Calculated properties

According to derived from perturbation theory for the dielectric response (r²SCAN), In2GeS [#122] has a refractive index for light polarised along the slowest principal axis of 3.61 and an average Born effective charge of In of 2.40 e.
At the r²SCAN+U level, VRb2O3 [#64] (temperature: 300) (remark: without scattering by spins) shows a lattice thermal conductivity along the most conductive direction at 300 K (BTE, r2SCAN+U) of 1.88 W/m·K, a r2SCAN+U BTE mean phonon thermal conductivity at 300 K neglecting phonon-isotope scattering of 1.35 W/m·K, a BTE-calculated LTC along the a axis at 300 K using r2SCAN+U of 1.88 W/m·K, a r2SCAN+U phonon thermal conductivity in the b direction at 300 K from the Boltzmann transport equation of 1.01 W/m·K and a c-axis lattice thermal conductivity at 300 K from the Boltzmann transport equation with r2SCAN+U of 1.14 W/m·K.
According to HSE06, MnCaSe2 [#166] has a theoretical energy gap of 2.81 eV.
At the anisotropic Eliashberg theory in r²SCAN level, HfSc2S4 [#65] shows a superconducting transition temperature from anisotropic Eliashberg theory with the r2SCAN functional of 5.4 K.
According to r²SCAN+U, KNi3P3O11 [#14] has a B_0 of 86 GPa.
According to r2SCAN, Ir2CeGe2 [#129] has a volume of 18.2 Å^3/atom. In the lab, it shows a volume of 18.14 Å³/atom (diffraction).
At the r2SCAN level, neodymium indate (NdInO3) [#62] shows a calculated density of 7.46 g cm⁻³ and a decomposition energy (negative if stable) of -20 meV per atom.
At the Boltzmann equation in r²SCAN+U level, CoSnP2O8 [#11] (remark: without scattering by spins) shows a κ_lat anisotropy ratio (max/min) at 300 K from BTE calculations using r2SCAN with a Hubbard U correction of 1.54, a lattice thermal conductivity along the least conductive direction at 300 K (BTE, r2SCAN+U) of 4.07 W/m·K, an orientation-averaged phonon thermal conductivity at T = 300 K from r²SCAN+U Boltzmann transport calculations of 5.40 W/m·K and an average κ_lat (r2SCAN+U, 300 K, grain size 50 nm) of 2.8 W/m·K.
At the G0W0 with the Bethe-Salpeter equation (from r²SCAN) level, InScCs2F6 [#225] (remark: estimated for the indirect exciton, with the direct one at 6.08 eV) shows a theoretical E_g^opt (G0W0+BSE) of 5.78 eV.
According to Boltzmann equation in the hybrid HSE06, Cu3Sr2O5 [#65] has an off-diagonal fraction κ_OD/κ_L at 300 K from phonon Boltzmann transport at the HSE06 level of 8.12 % and an average phonon linewidth-to-frequency ratio at 300 K from the Boltzmann transport equation with HSE06 of 2.49 %.
At the r2SCAN level, NiSmSi3 [#65] shows an E_p,mid/E_p,max of the three principal plasma energies of 0.92, a solar absorptivity of a planar surface of 48 %, a visible light transmission (VLT) at 200 nm film thickness of 0.00 %, a plasmonic FOM (−Re ε/Im ε) at 555 nm of 0.00, a reflectivity at 555 nm of 51 % and a difference in reflectivity between polarization directions at a wavelength of 555 nm of 9 points.
According to r2SCAN, AlHg2AgTe4 [#82] (temperature: 300, grain: 20) has a lattice thermal conductivity along the c axis at 300 K (BTE, r2SCAN) of 0.70 W/m·K.